Simulation summary

orthorhombic lanthanum rhodate was studied in DFT (PBE), where its volume equals 12.8 Å³ per atom. Experiment gives LaRhO3 (Pnma) a volume of 12.43 Å³/atom (294 K, diffraction).
Within SCAN, L21 GaVMn2 is found to have a lattice constant a of 6.017 Å. Experimentally, it has a = 6.095 Å (diffraction).
Within revPBE, cesium lithium sulfate (Pnma) is found to have a volume of 18.3 Å³ per atom. When it is measured, the volume is 16.25 Å³/atom (diffraction).
orthorhombic OsB2 (Pmmn) was studied in r2SCAN0, where its bulk modulus equals 347 GPa. Experiment gives it a bulk modulus of 365 GPa (X-ray diffraction under pressure).
monoclinic Al13Fe4 was studied in DFT (PBE), where its volume equals 14.4 Å³ per atom.
Within vdW-DF2, dicobalt boride (I4/mcm) is found to have a net magnetic moment of 0.71 μB per atom. In experiments on it, the saturation moment per atom is 0.507 μB (Al2Cu type, bulk magnetic measurements).
Within RPBE, phenacite-type germanium nitride is found to have a formation energy of 0.15 eV per atom. In experiments on Ge3N4 (phase not stated), the formation enthalpy is -61.9 kJ/mol (298 K).
Na2IrO3 (C2/m) was studied in rVV10 (remark: without LO-TO splitting), where its highest zone-center phonon frequency equals 511 cm⁻¹.
Ba3GeS5 (Pnma) was studied in vdW-DF-cx, where its volume equals 26.8 Å³ per atom. As measured, it has a volume of 27.49 Å³/atom (296 K, diffraction).
Within r2SCAN+rVV10, chromium aluminum carbide MAX phase is found to have a volume of 11.2 Å³ per atom.
Within r2SCAN+D3, hausmannite (manganese(II,III) oxide) (remark: D3 may have made this false; the highest polar mode's) is found to have a TO phonon at Γ of 595 cm⁻¹.
A15 AlMo3 was studied in hybrid DFT (HSE06), where its lattice constant a equals 4.910 Å. Experiment gives it a = 4.95 Å (A15).
trirutile cobalt antimonate was studied in LAK (remark: in its own antiferromagnetic order), where its net magnetic moment equals 0.00 μB per atom.
Re2C (P6_3/mmc) was studied in r2SCANh, where its lattice constant a equals 2.840 Å and its lattice constant c equals 9.805 Å. In the lab, it shows a = 2.842, c = 9.858 Å (powder XRD).
Within revTPSS, pyrophanite (MnTiO3) (R-3) is found to have a volume of 10.7 Å³ per atom. As measured, it has a volume of 10.89 Å³/atom (diffraction).
alpha-bismuth selenide was studied in rev-vdW-DF2, where its formation energy equals -0.38 eV per atom. As measured, it has a formation enthalpy of -139.6 kJ/mol (powder, 298 K, EMF of concentration cells).
LiCrGe2O6 (P21/c) was studied in DFT (r2SCAN), where its calculated least direct gap equals 2.79 eV.
Within DFT (r2SCAN), pyrochlore Y2Ti2O7 (Fd-3m) (remark: the highest of several) is found to have a LO phonon at Γ of 730 cm⁻¹.
α-cadmium sulfate was studied in revPBE+D3, where its calculated band gap equals 3.25 eV.
Within r2SCAN+rVV10, gallium arsenide is found to have an elastic constant C33 of 119 GPa, an elastic constant C44 of 61.1 GPa and an elastic constant C66 of 61.1 GPa. When GaAs (F-43m) is measured, the C44 is 59.5 GPa (cubic).
Within LC-ωPBE, chalcopyrite zinc germanium phosphide (on the r2SCAN structure) is found to have a calculated band gap of 6.19 eV. In the lab, it shows a band gap of 2.2 eV (chalcopyrite, 298 K).
Within r2SCAN+rVV10, Ag2Sc (I4/mmm) is found to have a lattice constant a of 3.515 Å and a lattice constant c of 8.875 Å. As measured, it has a = 3.519, c = 8.992 Å (MoSi2 type).
iseite (Mo3Mn2O8) was studied in SCAN, where its formation energy equals -2.09 eV per atom.
Within vdW-DF2, aluminum is found to have a bulk modulus of 60 GPa. In the lab, it shows a bulk modulus of 75 GPa (293 K).
alpha-quartz-type GaAsO4 (P3121) was studied in AM05, where its isotropic shear modulus equals 22.7 GPa, its isotropic Young's modulus equals 55.3 GPa, its isotropic Poisson's ratio equals 0.218, its elastic constant C11 equals 51.3 GPa, its elastic constant C12 equals 16.5 GPa and its elastic constant C13 equals 20.8 GPa. Experiment gives it a C11 of 59.3 GPa (by Brillouin spectroscopy, on a single crystal) and a C12 of 21.1 GPa (single crystal, Brillouin spectroscopy).
Within revPBE, potassium trimolybdate (C2/c) (remark: it relaxed far from the starting structure) is found to have an electronic permittivity of 2.84.
Within PBE0, scheelite calcium tungstate is found to have a static dielectric constant of 10.4. In experiments on it, the static permittivity is 10.7 (powder, microwave permittivity measurement).
Within vdW-DF-cx, tetragonal potassium superoxide (I4/mmm) is found to have a formation energy of -0.97 eV per atom. In experiments on KO2 (I4/mmm), the formation enthalpy is -284.9 kJ/mol (298.15 K).
Within LAK, Ag5SbS4 (Cmc2_1) is found to have a formation energy of -0.27 eV per atom.
Within HSE06 with spin-orbit coupling, rutile titanium dioxide (P4_2/mnm) (on the r2SCAN structure) is found to have a calculated least direct gap of 3.38 eV. When it is measured, the smallest direct gap is 3.2 eV (rutile).
B33 PtHf was studied in DFT (r2SCAN), where its volume equals 18.6 Å³ per atom. Measurements on PtHf (Pm-3m) find a volume of 16.85 Å³/atom (diffraction).
Within MACE-MPA-0 (a learned potential that was trained on PBE), at its own relaxed structure and not DFT's, Rb2CO3 (P21/c) is found to have a formation energy of -1.70 eV per atom. In the lab, Rb2CO3 (P21/c) shows a formation enthalpy of -270.2 kcal/mol.